RaCr₂Bi₂ [I4/mmm, tetragonal], +2% biaxial strain in the (110) plane / EV93 / density of states within about 0.2 eV of the Fermi energy: 0.599 states/eV per atom / maximum spin magnetic moment on a single atom: 3.579 Bohr magnetons
SbAgSe₂ [R3̄m, rhombohedral] / WC / density of states within about 0.2 eV of the Fermi energy: 0.092 states/eV per atom
CrMnRh₄Al₂ [P4/mmm, tetragonal] / HSE06 / density of states within about 0.2 eV of the Fermi energy: 0.236 states/eV per atom / spin polarization near the Fermi level: 40.64 % / maximum spin magnetic moment on a single atom: 4.231 Bohr magnetons
Ba₃CoC₄ [C2/m, monoclinic] / LDA / density of states within about 0.2 eV of the Fermi energy: 0.438 states/eV per atom
ReSnS₂Se₂ [P3̄m1, trigonal] / vdW-DF / density of states within about 0.2 eV of the Fermi energy: 0.524 states/eV per atom / spin polarization near the Fermi level: 58.52 % / maximum spin magnetic moment on a single atom: 0.886 Bohr magnetons
Mo2Cr3C2 [C2/m], +2.4% uniaxial strain along [100] / HSE06 (remark: doubtful: the average over energy may be far from the value at the Fermi level itself, and can even change the other way) / density of states within about 0.2 eV of the Fermi energy: 0.408 states/eV per atom
Ru3Ni2 [R-3m], on the lattice of Co3Ni2 / SCAN+rVV10 / density of states within about 0.2 eV of the Fermi energy: 1.024 states/eV per atom / spin polarization near the Fermi level: -23.24 % / maximum spin magnetic moment on a single atom: 0.470 Bohr magnetons
Al₄RuCo₄Ni [P4/mmm, tetragonal] / PBEsol / density of states within about 0.2 eV of the Fermi energy: 0.752 states/eV per atom / spin polarization near the Fermi level: -37.45 % / maximum spin magnetic moment on a single atom: 0.938 Bohr magnetons
TiCoNi2Ge2 [P4mm], on the lattice of TiPdNi2Ge2 / optB86b-vdW / density of states within about 0.2 eV of the Fermi energy: 1.215 states/eV per atom / spin polarization near the Fermi level: -31.41 % / maximum spin magnetic moment on a single atom: 1.185 Bohr magnetons
3R-Ta₂CS₂, +3% biaxial strain in the (0001) plane / OFR2 / density of states within about 0.2 eV of the Fermi energy: 0.290 states/eV per atom
Mg3Y3AgCuZn [P-6] / SCAN / density of states within about 0.2 eV of the Fermi energy: 0.816 states/eV per atom
Rh2SiAs [Pmc21] / TM / density of states within about 0.2 eV of the Fermi energy: 0.176 states/eV per atom
CaCoSn₂ [P4/nmm, tetragonal], at 6 GPa / HSE06 / density of states within about 0.2 eV of the Fermi energy: 0.423 states/eV per atom
Ba₂RuFeS₆ [Fm3̄m, cubic] / r2SCAN / density of states within about 0.2 eV of the Fermi energy: 0.439 states/eV per atom / spin polarization near the Fermi level: -66.57 % / maximum spin magnetic moment on a single atom: 3.554 Bohr magnetons
ZnPd2Ag [Fm-3m] / LDA / density of states within about 0.2 eV of the Fermi energy: 0.186 states/eV per atom / mean magnitude of the group velocity on the Fermi surface: 9.577 10⁵ m/s
Li₃PrBi₂ [P3̄m1, trigonal] / PBEsol+SOC / density of states within about 0.2 eV of the Fermi energy: 1.400 states/eV per atom / maximum spin magnetic moment on a single atom: 2.012 Bohr magnetons / largest orbital moment magnitude on any atom: 1.835 Bohr magnetons
WAg [Pm3̄m, cubic], at 3 GPa / LDA / density of states within about 0.2 eV of the Fermi energy: 1.207 states/eV per atom / mean magnitude of the group velocity on the Fermi surface: 3.807 10⁵ m/s
Ta₅Nb [P3̄m1, trigonal], -0.75% uniaxial strain along [0001] / PBEsol / density of states within about 0.2 eV of the Fermi energy: 1.263 states/eV per atom / elastic strain energy: 0.613 meV atom⁻¹ / σ_uniaxial (tensile > 0): -1.459 GPa
Hf₂Ni₄ZnGa [P3̄m1, trigonal], +1.6% uniaxial strain along [1-100] / r2SCAN / density of states within about 0.2 eV of the Fermi energy: 0.611 states/eV per atom / elastic strain energy: 1.772 meV atom⁻¹ / σ_uniaxial (tensile > 0): 2.593 GPa
Na₂LiFeH₆ [Fm3̄m, cubic] / r2SCAN / density of states within about 0.2 eV of the Fermi energy: 0.688 states/eV per atom / spin polarization near the Fermi level: -100 % / maximum spin magnetic moment on a single atom: 1.098 Bohr magnetons
HfWNbC3 [P3m1] / HSE12s / density of states within about 0.2 eV of the Fermi energy: 0.282 states/eV per atom
TiMnCo₄ [F4̄3m, cubic], +3% biaxial strain in the (001) plane / AM05 / density of states within about 0.2 eV of the Fermi energy: 1.179 states/eV per atom / spin polarization near the Fermi level: -46.79 % / maximum spin magnetic moment on a single atom: 3.256 Bohr magnetons
LiGe₂ [R3̄m, rhombohedral], +3% uniaxial strain along [0001], other dimensions held / PBEsol / density of states within about 0.2 eV of the Fermi energy: 0.351 states/eV per atom / mean magnitude of the group velocity on the Fermi surface: 7.387 10⁵ m/s / elastic strain energy: 2.422 meV atom⁻¹ / σ_uniaxial (tensile > 0): 1.373 GPa
PtNi₃Ge₂Si₂ [Pm, monoclinic] / rSCAN / density of states within about 0.2 eV of the Fermi energy: 0.292 states/eV per atom
CuBeSe2 [I-42d] / WC / density of states within about 0.2 eV of the Fermi energy: 0.674 states/eV per atom
Ca₂ZrS₂Se₂ [I4/mmm, tetragonal], at 2 GPa / PBEsol / density of states within about 0.2 eV of the Fermi energy: 0.125 states/eV per atom
Sc₄BiTe₃ [Pmmm, orthorhombic], on the lattice of Sc4BiSe3 / optB88-vdW / density of states within about 0.2 eV of the Fermi energy: 0.562 states/eV per atom
Ta₃Cr₂ [I4/mmm, tetragonal] / HLE17 / density of states within about 0.2 eV of the Fermi energy: 1.076 states/eV per atom
FeGe₂ [I4/mcm, tetragonal] / WC / density of states within about 0.2 eV of the Fermi energy: 0.478 states/eV per atom / spin polarization near the Fermi level: -13.90 % / maximum spin magnetic moment on a single atom: 1.316 Bohr magnetons [experiment: ordered moment = 1.2 μB (tetragonal Al2Cu type, for Fe)]
SnTiMoS₆ [P3m1, trigonal] / r2SCAN+rVV10 / density of states within about 0.2 eV of the Fermi energy: 0.222 states/eV per atom
Au₂Ag₂Sn₃ [Amm2, orthorhombic] / r2SCAN / density of states within about 0.2 eV of the Fermi energy: 0.341 states/eV per atom
AuPSe2 [Pm] / PBEsol+D3 / density of states within about 0.2 eV of the Fermi energy: 0.137 states/eV per atom